Simulation summary

Task: estimate the GGA-PBE result for a neutral In-on-Sb antisite in ordered InP0.5As0.25Sb0.25 (Amm2) (32-site supercell).
Answer: calculated HOMO-LUMO gap 0.000 eV

Q: What does r2SCAN meta-GGA give for ordered Hf0.5Zr0.5C (P4/mmm)?
A: The mean density of states in a window of roughly ±0.2 eV centred on E_F is 0.120 states/eV per atom.

Task: estimate the HSE06@PBE result for an isolated sheet of Bi2Te3 (R-3m) (N = 3 layers).
Answer: calculated energy band gap 0.7 eV
In experiments on Bi2Te3 (rhombohedral tetradymite, R-3m), the band gap is 0.14 eV (film, 10 layers, 300 K, ARPES).

Task: estimate the GGA-PBE result for ordered PbHf0.5Ti0.5O3 (P4mm).
Answer: unit-cell edge length a 5.679 Å and cell parameter along the c axis 4.351 Å

Task: estimate the mBJ result for a Ga-on-Mg substitution in wurtzite MgO (P63mc) (1 of 18 replaced).
Answer: calculated largest spacing between adjacent energy levels near the Fermi level 5.093 eV and calculated HOMO-LUMO gap 0.000 eV
Experimentally, undoped MgO (Fm-3m) has a band gap of 7.7 eV (direct, optical).

Q: What does PBE+D3(BJ) give for TiSn2SSe5 (P3m1)?
A: The unit-cell edge length a is 3.708 Å and the cell parameter along the c axis is 17.88 Å.

Q: What does GGA-PBE give for Si4CSn3 (Pm)?
A: The volume is 23 Å³/atom.

Task: estimate the GGA-PBE result for the (001) surface of Hf2TiN3 (I4/mmm) (13.5 Å film).
Answer: work function φ 2.3 eV

Task: estimate the GGA-PBEsol result for a Zn-on-Ga substitution in a sheet of ordered In0.5Ga0.5Te (1 of 9 replaced).
Answer: work function φ 5.1 eV

Q: What does r²SCAN+D3(BJ) give for a sheet of BiSbSe2Te (R3m) (2 layers) (remark: doubtful)?
A: The electron affinity (EA) is 4.2 eV.

Q: What does GGA-PBEsol give for Cs2NaAlCl6 (Fm-3m)?
A: The unit-cell edge length a is 10.21 Å.

Q: What does GGA-PBEsol give for PdSeS (P21/c)?
A: The unit-cell edge length a is 5.676 Å, the b-axis lattice constant is 7.604 Å, the cell parameter along the c axis is 5.589 Å, the density is 5.988 g/cc, the average nearest-neighbor distance is 2.277 Å and the lattice parameter β (conventional cell) is 90.60 degrees.